Calculated properties

Q: What does DFT (LDA) give for a 2D slab of monoclinic InSe (number of layers: 3)?
A: The cleavage energy is 0.4 J/m2.

Q: What does DFT (LDA) give for Cs2PdPt2Se4 (Fmmm)?
A: The hole mass (harmonic mean over directions) is 0.645 m_e and the energy of mixing from Cs2Pd3Se4 and Cs2Pt3Se4 in the Fmmm structure is -3.411 meV/atom.

Q: What does rVV10 give for the FeB-type HfSi(100) surface (6.8 Å slab)?
A: The work function is 3.2 eV.

Task: estimate the DFT-r2SCAN result for LaZnSbO (#129).
Answer: lattice constant a 4.226 Å and lattice constant c 9.605 Å
As measured, LaZnSbO (P4/nmm) has a = 4.226, c = 9.538 Å (powder, 293 K, X-ray diffraction).

Task: estimate the HSE03 result for the Ba2MnO3(001) surface (#15) (19.0 Å slab) (remark: not the ground state).
Answer: ionization potential 3.0 eV

Task: estimate the DFT-PBEsol result for zircon-type LuVO4.
Answer: highest zone-centre vibration of the computed cell 906.7 cm⁻¹

Task: estimate the PBE+D3(BJ) result for neutral antisite sulfur on the tin sublattice in Cu2HgSnS4 (#121) (32-atom supercell, elemental reference states) (remark: doubtful: it includes the strain energy of another functional's geometry).
Answer: formation energy 2.7 eV

Task: estimate the rev-vdW-DF2 result for SnPtS2Te2 (P2/m).
Answer: lattice constant b 3.946 Å, lattice constant c 6.682 Å and β of the conventional cell 95.36 °